First-principles data

| Formula | Space group | Case | lab value | Method | Remark | Result |
|---|---|---|---|---|---|---|
| Zr₃TiCo₄Si₄ | I4mm | - | - | r²SCAN | - | average volume per atom 15 Å³ per atom |
| stibnite Sb2S3 | Pnma | +4.5% biaxial strain in the (001) plane | - | r2SCAN+D3(BJ) | - | E(ε) − E(0) 18.52 meV per atom; mean biaxial stress (tension positive) 2.494 GPa |
| MgBeZn₄Se₂Te₄ | Cm | - | - | r²SCAN | - | CBM effective mass 0.16 m0 |
| La₂GaTe | R3̄m | - | - | vdW-DF3-opt1 | - | formation energy per atom -1.0 eV/atom |
| wurtzite ZnS | P63mc | -2.4% uniaxial strain along [11-20], other dimensions held | unstrained ZnS (2H, P63mc): band gap 3.91 eV (2 K, gap at Gamma) | DD-RSH-CAM | - | calculated minimum vertical band gap 4.027 eV |
| Nb₂VMo | C2 | - | - | GGA-PBEsol | - | density 8.723 g cm⁻³; mean NN distance 2.680 Å; average bond length from V to its 8 closest atoms 2.730 Å; average bond length from Nb to its 8 closest atoms 2.763 Å |
| NbTi₂ | Fd3̄m | - | - | PBEsol+SOC | - | net magnetization 0.5 μB/atom |
| ZnSiN2 | I-42d | - | - | LDA | - | B0 227 GPa |
| YPt₃P | P4mm | -3% biaxial strain in the (001) plane, other dimensions held | - | HSEsol | without LO-TO splitting | highest optical phonon frequency at Γ 508 1/cm |
| MgPtPd₂ | P4/mmm | -2% biaxial strain in the (001) plane | - | r²SCAN | - | average volume per atom 15 Å³ per atom |
| Tl₂PBi | I4̄2d | - | - | LDA | without LO-TO splitting | highest optical phonon frequency at Γ 277 1/cm |
| AgNCO | Cmcm | +2% biaxial strain in the (100) plane | - | rVV10 | - | lowest optical-branch frequency at the BZ center (negative for an imaginary mode) 30.82 1/cm |
| MoSTe | R3m | - | - | HSE06+D3(BJ) | - | calculated minimum vertical band gap 1.874 eV |
| h-MgO | P63/mmc | at 8 GPa | MgO (Fm-3m) at ambient pressure: volume 9.34 Å³/atom (diffraction) | PET-OMat-S (machine-learned potential) | - | average volume per atom 11 Å³ per atom |
| Pb4SnS4Se | R-3m | - | - | BLYP+SOC | doubtful: it includes the strain energy of another functional's geometry | formation energy per atom -0.4 eV/atom |
| In2Ga3Al2As7 | R3m | - | - | GGA-PBEsol | - | B0 65 GPa |
| ZrSn₂CuN | P4/mmm | - | - | r2SCAN+SOC | - | formation energy per atom 0.1 eV/atom |
| Zn₂Al₂Se₃Te₂ | P3̄m1 | - | - | vdW-DF3-opt2 | - | CBM effective mass 0.28 m0 |
| NbW₂Mo₉ | Immm | - | - | optB88-vdW | - | N(E) within ~0.4 eV of EF 0.606 states/eV per atom |
| BaCaSn | Pnma | - | - | HSE | - | length of lattice vector a 8.892 Å; lattice constant b 5.317 Å; cell length c 9.735 Å; density 4.274 g cm⁻³; mean NN distance 3.380 Å; average bond length from Ba to its 16 closest atoms 4.115 Å |
| Ba₂CuZnO₄ | P4/mmm | - | - | GGA-PBEsol | - | B0 74 GPa |
| CrRh | Pmma | - | - | MS-B86bl | - | average volume per atom 13 Å³ per atom |
| Al₂TeSe₄ | I4/m | - | - | r²SCAN | - | calculated minimum vertical band gap 2.080 eV |
| GePbS₄ | I4̄ | - | - | r²SCAN | - | formation energy per atom -0.2 eV/atom |